Simulation summary

Compound  Symmetry  System  observed  Functional  Result
BaHI  P4/nmm  -  -  r2SCAN, of the electrons alone  n 2.037; refractive index anisotropy (Δn) 0.005
KHg4  I4/mmm  -  -  DFT-PBE  D_calc 8.36 g cm⁻³; E_compound − E_competing phases 20 meV per atom; cohesive energy (E_coh) 0.51 eV atom⁻¹; total density of states (TDOS) at E_F 0.47 per eV per atom
NaYZnSe3  Cmcm  -  -  r2SCAN+rVV10  V/N 24.5 Å^3/atom
Ge2SeS  R3m  -  -  the Wannier-Mott model (on r2SCAN's masses and permittivity)  exciton Bohr radius (Wannier-Mott model) 126.2 angstrom; Wannier-Mott exciton binding energy 0.002 eV
CaO2  Cmce  -  CaO2 (I4/mmm): density = 3.23 g/cm³  DFT-r2SCAN  D_calc 3.18 g cm⁻³; E_compound − E_competing phases 32 meV per atom; cohesive energy (E_coh) 4.72 eV atom⁻¹
CsAlTe2  C2/c  -  -  DFT-r2SCAN  V/N 42.1 Å^3/atom
KCuO2  Cmcm  temperature: 300  -  Boltzmann equation in PET-OMAD, on a structure that the potential relaxed and DFT didn't  relative coherence contribution to the lattice thermal conductivity at room temperature (BTE, machine-learned potential) 6 %; 4-phonon scattering normalised by total scattering for heat-transporting modes at room temperature (phonon Boltzmann equation, MLFF) 18 %; κ-weighted median phonon MFP (MLIP, BTE, 300 K) 6.1 nm
Li2CdBr4  I-42m  -  -  r2SCAN+rVV10  max. k_t² 4.4 %; d_33,max 12.7 pC/N; largest e_33 over all crystal orientations 0.24 C m⁻²; max. clamped-film piezoelectric constant e31,f 0.27 C m⁻²; largest g_33 over all crystal orientations 259.6 mV m/N; maximum piezoelectric energy-harvesting FOM (e31,f)²/(ε_0ε_r) 1.4 GPa
BaSrPb  Pmc21  -  -  r2SCAN+rVV10  enthalpy of formation -0.73 eV atom⁻¹
BaEuS6  P-4  -  -  DFT-r2SCAN  enthalpy of formation -1.22 eV atom⁻¹
RbNaNb2O6  R3m  -  -  r2SCAN+rVV10  magnetization M 0.00 μB/atom
Rb2TeS4  C2/m  -  -  r2SCAN, of the electrons alone, at long wavelengths  refractive index anisotropy (Δn) 0.856; n 2.378
AgSiF5  I-4  -  -  DFT-r2SCAN  magnetization M 0.00 μB/atom
LuBr2  P63/mmc  -  -  DFT-PBE  V/N 32.3 Å^3/atom
GdCo2RhB2  Cmmm  -  -  DFT-r2SCAN  largest atom-resolved magnetic moment 7.04 μB; magnetization 0.00 T; magnitude of the spin polarization at the Fermi level 0.0 %; E(lowest non-FM order) − E(FM) -24.5 meV per magnetic atom
Ti3Nb3HgIn  R3  -  -  anisotropic Eliashberg theory in PBEsol  superconducting critical temperature T_c (anisotropic Migdal–Eliashberg) 14.8 K
anatase (TiO2)  -  -  linear thermal expansion coefficient = 10.2 10⁻⁶/K (anatase, polycrystal), linear thermal expansion coefficient = 4.47 10⁻⁶/K (in the basal plane, at 298 K, by synchrotron x-ray diffraction, on a powder); TiO2 (rutile, P42/mnm): Grüneisen parameter = 1.65 (293 K)  PBEsol, quasi-harmonic to first order  average linear thermal expansion coefficient at room temperature (PBEsol) 5.8 ×10⁻⁶ K⁻¹; average linear thermal expansion coefficient from 300 to 1000 K calculated with PBEsol 7.3 ×10⁻⁶ K⁻¹; average Grüneisen parameter at room temperature (PBEsol) 1.14; PBEsol temperature derivative of pressure at constant volume at room temperature 3.11 MPa/K; a-axis thermal expansion coefficient at room temperature (PBEsol) 6.8 ×10⁻⁶ K⁻¹; CTE along b at room temperature (PBEsol) 6.8 ×10⁻⁶ K⁻¹
NiHgIn4  Cmmm  -  -  a learned potential, harmonic, on a structure that the potential relaxed and DFT didn't  minimum optical mode frequency at Γ from a machine-learning force field (MLFF, imaginary modes negative) 21 1/cm; maximum phonon frequency at Γ from a machine-learned interatomic potential (no NAC) 265 1/cm; lowest cell-doubling zone-boundary phonon frequency (MLIP, imaginary modes shown as negative) 10 1/cm; MLIP minimum phonon frequency ω_min (negative if imaginary, otherwise 0) 0 1/cm; highest phonon frequency from a machine-learned interatomic potential 266 1/cm; average phonon frequency from a machine-learning interatomic potential 101 1/cm
ThPI  Pmmn  -  -  r2SCAN+D4  effective hole mass m_h* along the direction of smallest mass 0.24 mₑ; largest principal effective mass of holes 23.32 mₑ; energy separation between the highest and second-highest valence bands at the VBM k-point 0.81 eV; average in-plane hole effective mass 0.33 mₑ
PbHgO2  Pnma  -  -  r2SCAN+rVV10  electron effective mass for density of states calculations 3.33 mₑ; effective electron mass m_n* in the direction of lowest mass 0.81 mₑ; electron effective mass in the heaviest direction 1.26 mₑ; CB to CB+1 separation ΔE at the CBM k-point 0.19 eV; m*_DOS,h 4.89 mₑ; effective hole mass m_h* along the direction of smallest mass 1.30 mₑ
AgBr  Cmcm  -  AgBr (NaCl type, Fm-3m): cohesive energy = 118.7 kcal/mol; AgBr (cubic, Fm-3m): density = 6473 kg/m³ (293 K)  DFT-r2SCAN  D_calc 6.71 g cm⁻³; E_compound − E_competing phases 47 meV per atom; cohesive energy (E_coh) 2.51 eV atom⁻¹
CsMg4SnSb2  P4/mmm  wavelength: 633, thickness: 10  -  DFT-r2SCAN  chroma C* 18; solar absorptance α_s (flat surface) 70 %; visible light transmittance of a 10 nm thick film 76 %; energy width of the hyperbolic regime 0.00 eV
Rb2AgAs  Cmcm  -  -  r2SCAN+rVV10  V/N 32.0 Å^3/atom
RbH2I2Br  Cm  -  -  r2SCAN+rVV10  enthalpy of formation -0.65 eV atom⁻¹